First-principles data

r²SCAN gives trigonal Cd$_{4}$Ti$_{8}$N$_{7}$ [P-3m1, No. 164] a mean atomic volume of 12 Å3/atom.
r²SCAN predicts that orthorhombic Ba$_{5}$NiPd$_{3}$Zn [Cmc2$_{1}$, No. 36] has a formation energy from the elements of -0.4 eV/atom.
r²SCAN+D4 predicts that rhombohedral Ge$_{4}$As$_{2}$Te [R-3m, No. 166] has a mean atomic volume of 21 Å3/atom.
r²SCAN gives L12 TiPt$_{3}$ [Pm-3m, No. 221] a formation energy from the elements of -0.9 eV/atom.
HSE gives triclinic La$_{3}$GdW$_{6}$O$_{23}$S [P1, No. 1] a computed VBM–CBM gap of 3.8 eV.
HSE06+D3 gives O3-cobalt dioxide a formation energy from the elements of -0.8 eV/atom.
r²SCAN+D4 predicts that the (101) surface of SbSeBr [P21/m] (remark: perhaps lowered by a distortion) has a surface energy σ of 0.1 J/m^2.
r²SCAN predicts that a neutral vacancy on the oxygen sublattice (VO) in cubic Sc$_{3}$GaO$_{6}$ [Ia-3, No. 206] has a net moment change per monovacancy (ΔM$_{vac}$) of 0.00 Bohr magnetons.
r²SCAN gives orthorhombic Fe$_{5}$Co$_{2}$Al [Pmma, No. 51] a rigidity modulus of 94 GPa and a Young's modulus E of 238 GPa.
r²SCAN predicts that rhombohedral CoGaSn [R-3m, No. 166] has a mean atomic volume of 17 Å3/atom.
the study of a defect in HSE06 (with r²SCAN's lattice and size correction) gives a fluorine-for-oxygen substitution (F$_{O}$) in monoclinic LaV$_{3}$O$_{9}$ [P2$_{1}$/m, No. 11] an impurity donor depth below the bottom of the conduction band with the HSE06 hybrid functional of 2.23 eV.
r²SCAN+rVV10 predicts that orthorhombic BiScS$_{3}$ [Pnma, No. 62] has a mean atomic volume of 22 Å3/atom.
r²SCANh predicts that In8Ga6AlMoF32 [P2/m] (remark: the magnetic order is undecided) has a net magnetization of 0.1 μB per atom.
r²SCAN gives orthorhombic PtSbAs(011) surface [Pnma, No. 62] a surface energy σ of 0.8 J/m^2.
a fit to the RPA's screening (on r²SCAN's bands) predicts that rhombohedral LiZn$_{2}$PSe [R3m, No. 160] has an inverse screening radius of 1.24 Å⁻¹.
r²SCAN+rVV10 predicts that orthorhombic ZnPd$_{3}$F$_{8}$(021) surface [Cmmm, No. 65] (remark: may be polar) has a surface energy σ of 0.9 J/m^2.
r²SCAN gives LuHfTaN4 [Cmc21] a ρ of 11.76 g/cm^3, a ΔE vs. competing phases of -23 meV/atom and a cohesive energy per atom of 7.13 eV/atom.
r²SCAN+rVV10 gives BaLa3Ga4 [P21/m] a rigidity modulus of 20 GPa and a Young's modulus E of 51 GPa.
r²SCAN gives tetragonal TiSbTe [P4/nmm, No. 129] a net magnetization of 0.0 μB per atom.
HSEsol predicts that SrMg5Zn12N12 [P-31m] has a ρ of 5.79 g/cm^3 and a ΔE vs. competing phases of 61 meV/atom.
r²SCAN+rVV10 gives hexagonal magnesium [P-6m2, No. 187] a mean atomic volume of 24 Å3/atom. Measurements on Mg (P63/mmc) find a volume of 23.79 Å³/atom (diffraction).
r²SCAN predicts that rhombohedral Cs$_{2}$Zr$_{9}$C$_{6}$Bi$_{2}$Te$_{2}$ [R-3, No. 148] (remark: the magnetic order is undecided) has a net magnetization of 0.1 μB per atom.
r²SCAN gives monoclinic TaNb$_{2}$Re$_{3}$ [Pm, No. 6] a K$_{0}$ of 277 GPa.
r²SCAN gives orthorhombic Cu$_{18}$Au$_{6}$InTe [Amm2, No. 38] a mean atomic volume of 14 Å3/atom.